[derived from HSE06, and from the study of doping limits (r²SCAN, against HSE06's band edges)] V2CaO6 in No. 12: span between the two doping limits = 2.10 eV
[DFT-r2SCAN] VTaC2 in No. 166: volume = 10.1 Å³/atom
[DFT-HSE06] CuHg2InSe4 in I-42m: calculated band gap = 0.25 eV
[DFT-PBEsol] ZrTiC2 in R-3m: density = 5.98 g/cm³, energy above competing phases = 61 meV/atom, states at Fermi level = 0.15 per eV per atom
[DFT-PBEsol] Lu in P63/mmc, compare: elements: volume in PBEsol = 27.47 Å³ per atom, formation energy in PBEsol = 0.000 eV per atom, largest moment on an atom in PBEsol = 0.00 μB; vs measured: volume 29.69 Å³/atom (diffraction)
[r²SCAN+rVV10] PtCo4 in No. 11: largest atomic moment = 2.02 μB, magnetisation = 1.57 T, size of the spin polarisation at Fermi level = 65 %, lead of parallel spins over the best other order = 121 meV per magnetic atom
[DFT-HSE06] half-Heusler PdYSb: calculated least direct gap = 1.32 eV, calculated band gap with spin-orbit coupling = 0.33 eV
[r²SCAN+rVV10] Zn2CdMg2Te5 in No. 119: shear modulus = 17 GPa, Young's modulus = 44 GPa